- cubic ZrO2 (space group Fm-3m), at 8 GPa: DFT-PBE computed electronic band gap 3.4 eV; vs measured: ZrO2 (cubic fluorite, Fm-3m) at ambient pressure: band gap = 5.8 eV (indirect)
- tetragonal ordered GaP0.8Sb0.2 (space group I-4): MACE-MPA-0 (machine-learned potential) bulk modulus B0 74 GPa
- tetragonal TiO2 (space group P42/nmc), at the lattice parameters of HfO2: DFT (LDA) mean nearest-neighbor separation 1.936 Å, ⟨d⟩ from the Ti site to its 4 NNs 1.936 Å
- cubic ordered Sn0.5Si0.5S2 (space group F-43m): DFT-PBEsol (remark: doubtful: it includes the strain energy of another functional's geometry) ΔEf 0.2 eV atom⁻¹
- tetragonal AuGaGeSe4 (space group I-4): HSE06@PBE computed electronic band gap 1.2 eV
- orthorhombic Ba2Mn2Sb3Bi (space group Immm), +3% isotropic strain within the (001) plane: DFT-PBE longest Sb bond length in the first coordination shell 3.295 Å, εzz (z normal to the (001) plane) -2.744 %
- rutile MnF2, +2.4% isotropic strain within the (001) plane: DFT-PBEsol (remark: not the ground state) lattice constant a 5.009 Å, unit-cell edge length c 3.244 Å, ρ 3.792 g/cm^3, mean nearest-neighbor separation 2.131 Å, shortest F–neighbor distance in the first coordination shell 2.131 Å, longest F bond length in the first coordination shell 2.159 Å; vs measured: unstrained MnF2 (P42/mnm): density = 3.98 g/cm³ (given as specific gravity); unstrained MnF2 (rutile, P42/mnm): a = 4.873, c = 3.31 Å
- tetragonal CuSr2CBr (space group P4mm), at the lattice parameters of NaSr2CBr: DFT-PBE computed electronic band gap 0.0 eV
- rhombohedral RuNi (space group R-3m): revTPSS (remark: doubtful: it includes the strain energy of another functional's geometry) ΔEf 0.2 eV atom⁻¹
- YbMg2Bi2 (space group P-3m1): DFT-PBEsol computed electronic band gap 0.0 eV; vs measured: band gap = 0.3 eV (powder, thermal gap from Arrhenius fit of intrinsic resistivity)
- rhombohedral Al4Ga3As7 (space group R3m), R3m-ordered, unlike-pair fraction 29%: GFN1-xTB (tight binding) (remark: doubtful: it includes the strain energy of another functional's geometry) E − E(R3m order, 14% unlike pairs) -6.933 meV per atom
- ThPt2Si2 (space group I4/mmm), -1.2% biaxial strain in the (100) plane: DFT-r2SCAN density of states within about 0.2 eV of the Fermi energy 0.438 states/eV per atom, strain energy 4.905 meV per atom, avg. in-plane stress (+ = tension) -3.705 GPa
- monoclinic Fe5Pt2 (space group C2/m): DFT-PBEsol volume 13 Å³/atom
- monoclinic Bi2FeAlO6 (space group C2/m), at 8 GPa: AM05 density of states within about 0.2 eV of the Fermi energy 0.289 states/eV per atom, spin polarization around the Fermi energy -58.46 %
- Bi2Se2Te, freestanding sheet: DFT-PBEsol average in-plane Young's modulus Y2D 55.28 N/m
- MoRu9 (space group P-6m2), -1.5% biaxial strain in the (0001) plane: DFT-r2SCAN lattice constant a 2.674 Å, unit-cell edge length c 21.65 Å, ρ 12.45 g/cm^3, mean nearest-neighbor separation 2.642 Å, shortest Ru–neighbor distance in the first coordination shell 2.631 Å, longest Ru bond length in the first coordination shell 2.734 Å
- anhydrite (CaSO4) (space group Cmcm): DFT-PBEsol (remark: without LO-TO splitting) top zone-centre optical mode 1126 1/cm; vs measured: highest zone-centre phonon = 1160 cm⁻¹ (Raman)
- cubic Mg3As2 (space group Pn-3m), +2.4% biaxial strain in (001), no Poisson relaxation: DFT-PBEsol strain energy 9.893 meV per atom, avg. in-plane stress (+ = tension) 2.685 GPa
- tetragonal Ba6ZrSnO2 (space group P4/mmm): DFT (LDA) ρ 5.749 g/cm^3, mean nearest-neighbor separation 2.891 Å, lattice constant a 5.337 Å, unit-cell edge length c 10.81 Å, ⟨d⟩ from the Zr site to its 12 NNs 3.803 Å
- rhombohedral Cd4HgSSe4 (space group R3m), at 6 GPa: Stillinger-Weber (force field) volume 25 Å³/atom
- orthorhombic TaVO5 (space group Pmc21): rSCAN (remark: doubtful: it includes the strain energy of another functional's geometry) ΔEf -2.6 eV atom⁻¹
- rhombohedral Cd5Hg2S7 (space group R3m): PET-OMat-S (machine-learned potential) lowest optical-branch frequency at the BZ center (negative for an imaginary mode) 19.26 1/cm
- trigonal HfWN (space group P31m): SevenNet-0 (machine-learned potential) elastic stiffness constant C44 69.47 GPa, Poisson's ratio (Voigt–Reuss–Hill average) 0.375, longitudinal wave velocity of the polycrystalline aggregate 4.843 km s⁻¹, polycrystalline transverse sound velocity 2.163 km s⁻¹, θD from the mean sound velocity 303.1 K
- trigonal B2NP (space group P3m1): DFT-PBEsol elastic stiffness constant C44 167.3 GPa